Sr3YIr8 (No. 8), neutral He interstitial, 36-site supercell; r2SCAN meta-GGA; displacement d_max of the most displaced host atom: 0.315 Å
NiCu2Al (No. 119); vdW-DF; electronic DOS in a window of about ±0.4 eV centered on the Fermi energy: 0.399 states/eV per atom
NiAs-type BaO (P63/mmc), Br substituting for O, 4.17% Br; r2SCAN meta-GGA; a-axis lattice constant: 3.821 Å; lattice constant c: 6.707 Å; average bond length at the dopant site (6 nearest neighbors): 3.086 Å; ΔV/V (per-atom volumes): 3.226 %
Mg3Zr2Ga3 (No. 47), neutral vacant Mg site (site 2 of 3), vs. pure elements, 32 atoms/cell; PET-MAD-S 1.6 (machine-learned potential); formation energy: 0.95 eV
Na2Pb2S3 (No. 12); GAM; E_f: -0.64 eV per atom
Cd2HgS2Te (No. 119); HSE06 hybrid DFT; calculated band gap: 0.97 eV
BaOsFeO6 (No. 149), neutral O self-interstitial, 27-site supercell; r2SCAN meta-GGA; displacement d_max of the most displaced host atom: 0.196 Å
Ti6O(010) surface (No. 65), 8.1 Å thick film; vdW-DF-cx (remark: doubtful: it includes the strain energy of another functional's geometry); surface formation energy: 3.03 J/m2
TiW7 (No. 115), Nb on the Ti site, sublattice concentration 1/4; r2SCAN meta-GGA; ΔE_sub: 0.14 eV
Pd2Cu7(10-10) surface (No. 162), 7.8 Å thick film; GGA-PBEsol; work function Φ: 4.49 eV
Ga3BN2As2 (Cm), neutral As interstitial, 32-atom cell, from the pure elements; r2SCAN meta-GGA; formation energy: 3.28 eV
EuIn2Ir4Ge4 (No. 121); GGA-PBEsol; net magnetization: 0.63 μB/atom
TiNb3C2N2(100) surface (No. 139), 10.9 Å thick film; DFT-LDA; electronic DOS in a window of about ±0.2 eV centered on the Fermi energy: 0.426 states/eV per atom
CaAuSb (No. 186); PET-MAD-S 1.6 (machine-learned potential); average volume per atom: 25.3 Å3/atom; vs experiment: CaAuSb (P63/mmc): volume 23.85 Å³/atom (diffraction)
HgAl2SeTe3 (P1), neutral Te vacancy (site 1 of 3), 35-atom cell, from the pure elements; GGA-PBEsol; formation energy: 1.91 eV
Ca2Mg3La (No. 123); MACE-MPA-0 (machine-learned potential); stiffness matrix element C44: 26.46 GPa; Poisson's ratio (Hill): 0.249; polycrystalline longitudinal sound velocity: 4.421 km/s; polycrystalline transverse sound velocity: 2.557 km/s; θD from the mean sound velocity: 268.4 K